First-principles data

## Sc2RbCl7 [Cmmm], +1.5% biaxial strain in the (001) plane
GW (G₀W₀@HSE06) results
calculated minimum direct band gap: 5.511 eV

## SrAg2Te2 [I4/mmm]
revTPSS results
CBM effective mass: 0.22 m0

## CuRhMo6 [Pm-3]
HSE results
calculated E_gap: 0.00 eV

## Pd2TiSb [P4/mmm]
PET-OMAD-S (machine-learned potential) results
single-crystal elastic constant C44: 43.91 GPa
Poisson's ratio (Hill): 0.378
vL (polycrystal): 4.617 km/s
transverse wave speed cT in a polycrystalline solid: 2.045 km/s
Debye temperature from elastic wave velocities: 271.0 K

## Mo2Ag2Cu [I4mm], +1.6% uniaxial strain along [001]
MACE-MPA-0 (machine-learned potential) results
frequency of the lowest Γ-point optical mode (negative values denote imaginary frequencies): 68.45 cm-1

## TiHf2SiC4 [P3m1], at 8 GPa
DFT-LDA results
calculated minimum direct band gap: 0.929 eV

## As4Se3 [R-3m], at 4.5 GPa
sX-LDA results
volume per atom: 19.7 Å³/atom

## PdCs2F6 [Fm-3m]
GGA-PBEsol results
Poisson's ratio (Hill): 0.319
vL (polycrystal): 2.435 km/s
transverse wave speed cT in a polycrystalline solid: 1.256 km/s
Debye temperature from elastic wave velocities: 154.7 K

## SnPb3F4Br4 [Cm], -1.6% uniaxial strain along [010]
r²SCAN+rVV10 results
remark: doubtful: the cells may differ in a second way, such as a distortion that only some of them made, so their differences needn't come from the stated change
strain-induced change in total energy: 4.029 meV/atom
uniaxial stress (+ tensile, − compressive): -0.940 GPa

## AuAgCs2Te2 [P-6m2]
r²SCAN results
remark: without LO-TO splitting
highest phonon wavenumber at q = 0 (without LO–TO splitting): 135 cm-1

## Zn3Ir2 [P-3m1]
HSE results
single-crystal elastic constant C44: 39.89 GPa
Poisson's ratio (Hill): 0.330
vL (polycrystal): 4.334 km/s
transverse wave speed cT in a polycrystalline solid: 2.183 km/s
Debye temperature from elastic wave velocities: 290.6 K

## ZnSnPb2Te4 [Pm]
r²SCAN results
harmonic mean of the directional hole effective masses: 0.540 m0

## As2S2Te [R3m]
vdW-DF2 results
calculated E_gap: 0.70 eV

## beta-GaSe, +2% biaxial strain in the (10-10) plane, other dimensions held
rVV10 results
remark: without LO-TO splitting
highest phonon wavenumber at q = 0 (without LO–TO splitting): 282 cm-1
lab value: unstrained GaSe (hexagonal layered (beta), P63/mmc): highest zone-centre phonon 306.4 cm⁻¹ (single crystal, Raman scattering)

## Cu2YLa [P4/mmm]
PET-OMat-S (machine-learned potential) results
frequency of the lowest Γ-point optical mode (negative values denote imaginary frequencies): 63.33 cm-1

## BaSi6N8O [Imm2], at 6 GPa
r²SCAN results
length of lattice vector a: 8.013 Å
lattice parameter b: 9.643 Å
length of lattice vector c: 4.786 Å
D_calc: 3.896 g/cm3
average distance from each atom to its closest neighbor: 1.738 Å
smallest first-neighbour distance of barium: 2.790 Å
lab value: BaSi6N8O (Imm2): a = 8.105, b = 9.678, c = 4.837 Å (single crystal, single-crystal X-ray diffraction, on the paper's own axes)

## Ta4Ni3 [P6/mmm]
HSE results
DOS within ~0.2 eV of EF: 0.660 states/eV per atom

## MgCa3O4 [Cmmm], +1.6% uniaxial strain along [001], other dimensions held
GGA-PBEsol results
frequency of the lowest Γ-point optical mode (negative values denote imaginary frequencies): 118.0 cm-1
one-third of the trace of the high-frequency dielectric tensor: 3.799
directionally averaged long-wavelength refractive index: 1.949

## L12 Pt3Cr, +0.75% biaxial strain in the (110) plane
r²SCAN results
D_calc: 17.74 g/cm3
average distance from each atom to its closest neighbor: 2.738 Å
smallest first-neighbour distance of platinum: 2.738 Å
longest Pt bond length in the first coordination shell: 2.776 Å
relative change in the (110) interplanar spacing: -0.638 %

## Ga2Ir2Gd [I4/mmm], +1% uniaxial strain along [001]
r²SCAN results
volume per atom: 17.9 Å³/atom

## MoBiN3 [Cmcm], -2% biaxial strain in the (001) plane
GGA-PBEsol results
frequency of the lowest Γ-point optical mode (negative values denote imaginary frequencies): 57.11 cm-1

## La6Sb2AsTe3 [C2/m]
PET-MAD-S 1.6 (machine-learned potential) results
G_VRH: 28.62 GPa
E_Hill: 73.26 GPa
maximum phonon frequency at Γ (simulation cell): 144.1 cm-1
mixing energy relative to La2AsTe and La2SbTe in the P4/mmm structure: -4.948 meV/atom
Poisson's ratio (Hill): 0.280
vL (polycrystal): 3.850 km/s

## Si5C3 [Amm2], at 8 GPa
PBEsol+D3(BJ) results
DOS within ~0.2 eV of EF: 0.276 states/eV per atom

## AgAl3Sc2Se8 [Imm2]
r²SCAN+D3(BJ)-ATM results
CBM effective mass: 0.20 m0

## Y2S3 [C2/c]
vdW-DF3-opt1 results
volume per atom: 25.0 Å³/atom
lab value: Y2S3 (P21/m): volume 23.57 Å³/atom (293 K, diffraction)

## In2AuPd [P4/mmm]
r²SCAN results
length of lattice vector a: 3.364 Å
length of lattice vector c: 6.612 Å
D_calc: 11.83 g/cm3
average distance from each atom to its closest neighbor: 2.876 Å
smallest first-neighbour distance of palladium: 2.854 Å
longest Pd bond length in the first coordination shell: 2.854 Å

## Ti2Se [P63/mmc]
vdW-DF3-opt1 results
DOS within ~0.2 eV of EF: 0.622 states/eV per atom

## SnHfS3Te [P3m1]
r²SCAN+D3(BJ) results
DOS within ~0.2 eV of EF: 0.215 states/eV per atom

## Mo2W2Ta [I4/mmm]
MACE-MPA-0 (machine-learned potential) results
volume per atom: 16.3 Å³/atom

## Ti2S [P63/mmc], on the lattice of Hf2S
GGA-PBEsol results
DOS within ~0.2 eV of EF: 0.948 states/eV per atom

## PtS [P42/m], -1.5% biaxial strain in the (001) plane
HSE results
relative change in the (001) interplanar spacing: 1.293 %

## Sn8Cu2AuAg [I4/mmm]
r²SCAN results
DOS within ~0.4 eV of EF: 0.420 states/eV per atom